Calculated properties

Cu2InAuSn2 [P-4m2]
functional: SevenNet-0 (machine-learned potential)
volume: 21 Å³ per atom

Cu2CdSnTe4 [I-42m], +0.8% uniaxial strain along [001]
functional: r²SCAN
volume: 30 Å³ per atom

Ni4Zn3Al [I4/mmm]
functional: r2SCAN+rVV10
volume: 11 Å³ per atom

Ti3Ag [P63/mmc]
functional: EAM (force field)
volume: 18 Å³ per atom
observed: Ti3Ag (P4/mmm): volume 17.31 Å³/atom (diffraction)

CaIrGe2 [R-3m]
functional: OFR2
volume: 19 Å³ per atom

VTaGe4 [C2/m], pressurized to 20 GPa
functional: HSE06
volume: 14 Å³ per atom

A15 Mo3Ir, +1% uniaxial deformation along [111]
functional: mBEEF
volume: 15 Å³ per atom

Hf2SnS4Se2 [P3m1]
functional: r2SCAN+D3(BJ)
volume: 24 Å³ per atom

HfZrAsN [R3m]
functional: PET-OMAD-S (machine-learned potential)
volume: 15 Å³ per atom

Ti2AuNiAl2 [P-6m2]
functional: OFR2
volume: 15 Å³ per atom

Mg2IrPtCu4 [I4/mmm]
functional: HSEsol
volume: 13 Å³ per atom

YNi2Ga2C [P4/mmm]
functional: MACE-MPA-0 (machine-learned potential)
volume: 14 Å³ per atom

KInS2 [P3m1]
functional: HSE06
volume: 26 Å³ per atom
observed: KInS2 (C2/c): volume 27.91 Å³/atom (diffraction)

GdRh2In [I4/mmm]
functional: HISS
volume: 18 Å³ per atom

chalcopyrite AgGaS2
functional: PET-OMAD-S (machine-learned potential)
volume: 21 Å³ per atom
observed: volume 21.30 Å³/atom (diffraction)

Mn2B2Si [Cmmm], biaxially strained by -2.4% in the (001) plane
functional: r²SCAN
volume: 8 Å³ per atom

SiO2 [Pna21]
functional: vdW-DF3-opt2
volume: 14 Å³ per atom
observed: SiO2 (P3121): volume 12.56 Å³/atom (diffraction)

ZrV4Mo3 [P4/mmm]
functional: r²SCAN
volume: 15 Å³ per atom

CaMg2Sb2 [P-3m1], +0.5% uniaxial strain along [11-20]
functional: r²SCAN
volume: 29 Å³ per atom
observed: unstrained CaMg2Sb2 (P-3m1): volume 28.51 Å³/atom (diffraction)

K2MgC2O6 [R-3m]
functional: PBEsol
volume: 12 Å³ per atom

RuPdNi2Ge2 [P4mm]
functional: LDA
volume: 13 Å³ per atom

Cs2Sr2PBi [P4mm], biaxially strained by -1.5% in the (100) plane
functional: SevenNet-l3i5 (machine-learned potential)
volume: 45 Å³ per atom

Hf3ZrN3 [R3m]
functional: PBEsol
volume: 13 Å³ per atom

LiY2AuO2Te2 [P-4m2], +2.4% uniaxial deformation along [100]
functional: PET-OMat-S (machine-learned potential)
volume: 20 Å³ per atom

Li3Ga [Fm-3m]
functional: WC
volume: 16 Å³ per atom

Ru2Al3 [I4/mmm], biaxially strained by -4.5% in the (110) plane
functional: HSE06
volume: 13 Å³ per atom

Mo2SSeTe2 [Pm]
functional: r2SCAN+rVV10
volume: 23 Å³ per atom

ScZn2SbO6 [R3], +1.2% uniaxial strain along [0001]
functional: LDA
volume: 11 Å³ per atom

Ru4ZrGe3 [Im-3m]
functional: HSEsol
volume: 14 Å³ per atom

C49 ZrSi2, biaxially strained by -2% in the (001) plane
functional: OFR2
volume: 16 Å³ per atom
observed: unstrained ZrSi2 (Cmcm): volume 16.79 Å³/atom (diffraction)

Co2FeCu7 [Pm]
functional: EAM (force field)
volume: 12 Å³ per atom

Li2BaCaSb2 [P-3m1]
functional: PET-OMat-S (machine-learned potential)
volume: 28 Å³ per atom